Calculated properties

DFT (PBE) run on monoclinic CoPd3Si4 in No. 6 finished: average volume per atom = 14.2 Å3/atom
PBE+D3(BJ) run on NbO2 in P-3m1 finished: average volume per atom = 12.6 Å3/atom [expt.: NbO2 (I41/a): volume 11.68 Å³/atom (diffraction)]
DFT (PBE) run on Cu6InBi in Pmm2, +2.4% biaxial strain in the (001) plane finished: average volume per atom = 15.8 Å3/atom
SevenNet-0 (machine-learned potential) run on 2H delafossite copper aluminum oxide finished: average volume per atom = 10.2 Å3/atom [expt.: volume 9.99 Å³/atom (diffraction)]
r2SCAN+D3(BJ) run on trigonal NbW3S2Se6 in No. 156 finished: average volume per atom = 20.1 Å3/atom
PET-OMAD-S (machine-learned potential) run on hexagonal VNb2N3 in No. 189 finished: average volume per atom = 9.8 Å3/atom
DFT (PBE) run on hexagonal RuNiGe in No. 194 finished: average volume per atom = 13.4 Å3/atom
PET-OMAD-S (machine-learned potential) run on hexagonal VSiC2 in No. 186, at 5 GPa finished: average volume per atom = 10.6 Å3/atom
MACE-MPA-0 (machine-learned potential) run on hexagonal diamond silicon in No. 194 finished: average volume per atom = 20.6 Å3/atom [expt.: Si (Fd-3m): volume 20.02 Å³/atom (diffraction)]
DFT (PBE) run on monoclinic Ni3Bi4 in No. 12 finished: average volume per atom = 21.5 Å3/atom
DFT-LDA run on Cd2AsBr in R3m finished: average volume per atom = 28.8 Å3/atom
DFT (PBE) run on β-tin telluride finished: average volume per atom = 32.8 Å3/atom [expt.: volume 31.45 Å³/atom (diffraction)]
PET-MAD-S 1.6 (machine-learned potential) run on LaNbO4 in I41/a finished: average volume per atom = 14.1 Å3/atom [expt.: LaNbO4 (C2/c): volume 13.95 Å³/atom (diffraction)]
DFT (r2SCAN) run on monoclinic Sc5AlN6 in No. 12, +1.5% uniaxial strain along [100] finished: average volume per atom = 11.1 Å3/atom
DFT (PBEsol) run on Cd2SeTe in P3m1 finished: average volume per atom = 31.2 Å3/atom
DFT (PBE) run on monoclinic CoNiGeSi in No. 4, -0.5% biaxial strain in the (010) plane finished: average volume per atom = 11.9 Å3/atom
PET-OMat-S (machine-learned potential) run on tetragonal Ta5Ti2Ru7 in No. 123, +0.75% biaxial strain in the (001) plane finished: average volume per atom = 15.7 Å3/atom
MACE-MPA-0 (machine-learned potential) run on BaSrPb2O6 in P4/mmm finished: average volume per atom = 16.1 Å3/atom
DFT-LDA run on hexagonal strontium titanate (SrTiO3) in No. 194 finished: average volume per atom = 11.8 Å3/atom [expt.: SrTiO3 (Pm-3m): volume 11.91 Å³/atom (diffraction)]
DFT (PBEsol) run on orthorhombic In6P5As in No. 21, +3% biaxial strain in the (001) plane finished: average volume per atom = 26.4 Å3/atom
DFT (PBE) run on CuPt-ordered Ga0.5Al0.5As, -1.5% uniaxial strain along [0001] finished: average volume per atom = 23.4 Å3/atom
DFT (PBEsol) run on tetragonal niobium phosphide (NbP) in No. 109, +1.5% uniaxial strain along [001] finished: average volume per atom = 15.8 Å3/atom
PET-OMAD-S (machine-learned potential) run on rhombohedral ordered PbS0.5Se0.5 in No. 166, +3% biaxial strain in the (11-20) plane finished: average volume per atom = 28.0 Å3/atom
DFT (PBE) run on monoclinic ordered Zr0.25Ti0.75Si0.75Ge0.25 in No. 6 finished: average volume per atom = 16.1 Å3/atom